First-principles data

Co3Fe in Pm-3m
functional: DFT-LDA
remark: not the ground state
Debye temperature derived from elastic moduli: 610.5 K

ordered CsCl0.5I0.5 in R-3m
functional: DFT-LDA
Debye temperature derived from elastic moduli: 118.3 K

ScInN2 in P-3m1
functional: GGA-PBE
Debye temperature derived from elastic moduli: 606.5 K

Si-XII
functional: r2SCAN meta-GGA
remark: doubtful
Debye temperature derived from elastic moduli: 661.8 K
measured: Si (diamond, Fd-3m): Debye temperature 658 K

InGaAlN3 in Cm
functional: PET-OMat-S+D3(BJ) (machine-learned potential)
Debye temperature derived from elastic moduli: 560.0 K

W2MoO9 in Cmmm
functional: GGA-PBE
Debye temperature derived from elastic moduli: 592.7 K

ordered Cd0.25Hg0.25Zn0.5S in P3m1
functional: GGA-PBE
Debye temperature derived from elastic moduli: 241.5 K

NdS in Fm-3m
functional: r2SCAN meta-GGA
Debye temperature derived from elastic moduli: 300.1 K

fcc Ti
functional: SevenNet-l3i5 (machine-learned potential)
Debye temperature derived from elastic moduli: 175.0 K
measured: Ti (phase not stated): Debye temperature 420 K (mostly from low-temperature calorimetry)

WP in P-6m2
functional: GGA-PBEsol
Debye temperature derived from elastic moduli: 473.0 K
measured: WP (Pnma): Debye temperature 472 K (single crystal, calorimetric, low-temperature specific heat)

B6AsSb5 in Cm
functional: MACE-MPA-0 (machine-learned potential)
Debye temperature derived from elastic moduli: 390.3 K

Sn5Ge2Si5 in Pmm2
functional: PET-MAD-S 1.6 (machine-learned potential)
Debye temperature derived from elastic moduli: 294.2 K

PdPtCl4 in Pc
functional: GGA-PBEsol
Debye temperature derived from elastic moduli: 107.9 K

Pt
functional: GGA-PBE
Debye temperature derived from elastic moduli: 217.5 K
measured: Debye temperature 225 K (average value)

ScInAl2S6 in R3
functional: GGA-PBEsol
Debye temperature derived from elastic moduli: 416.7 K

Hg3SeTe2 in P3m1
functional: PBEsol+D3
remark: doubtful
Debye temperature derived from elastic moduli: 124.0 K

marcasite-type RuP2 in Pnnm
functional: r2SCAN+rVV10
Debye temperature derived from elastic moduli: 671.3 K

ordered Sn0.5Ge0.5O2 in Cmmm
functional: r2SCAN meta-GGA
Debye temperature derived from elastic moduli: 638.8 K

rock-salt GaN in Fm-3m
functional: GFN1-xTB (tight binding)
Debye temperature derived from elastic moduli: 477.4 K
measured: GaN (P63mc): Debye temperature 600 K (298 K)

gamma-Fe
functional: GGA-PBE
remark: not the ground state
Debye temperature derived from elastic moduli: 605.3 K
measured: Fe (Im-3m): Debye temperature 460 K (calorimetric, fit at T near theta/2)

perovskite BaZrS3 in Pnma
functional: GGA-PBEsol
Debye temperature derived from elastic moduli: 303.5 K

SbTaO4 in Cmmm
functional: GGA-PBEsol
Debye temperature derived from elastic moduli: 400.6 K

NaCl-type CdTe
functional: MACE-MPA-0 (machine-learned potential)
Debye temperature derived from elastic moduli: 180.2 K
measured: CdTe (F-43m): Debye temperature 164 K (from elastic constants)

Si5CGe4 in Imm2
functional: MACE-MPA-0 (machine-learned potential)
Debye temperature derived from elastic moduli: 374.9 K

ordered Si0.5Sn0.5 in Pmma
functional: PET-OMAD-S (machine-learned potential)
Debye temperature derived from elastic moduli: 260.9 K

In4NPAs2 in Pm
functional: GGA-PBE
remark: doubtful
Debye temperature derived from elastic moduli: 258.6 K

cubic LaH2
functional: GGA-PBEsol
Debye temperature derived from elastic moduli: 337.3 K
measured: Debye temperature 348 K (calorimetric, low-temperature heat capacity)

SnCuPF in P4/mmm
functional: GGA-PBE
Debye temperature derived from elastic moduli: 324.0 K

ordered Ga0.5Al0.5N in Pmn2_1
functional: PET-OMat-S (machine-learned potential)
Debye temperature derived from elastic moduli: 744.2 K

AlN
functional: rSCAN
Debye temperature derived from elastic moduli: 969.9 K
measured: Debye temperature 903 K (hexagonal, from elastic constants, from single-crystal elastic constants)

γ''-FeN
functional: GGA-PBEsol
Debye temperature derived from elastic moduli: 562.0 K

ordered Ga0.75Al0.25As0.75Sb0.25 in Amm2
functional: PET-OMAD-S+D3(BJ) (machine-learned potential)
Debye temperature derived from elastic moduli: 300.4 K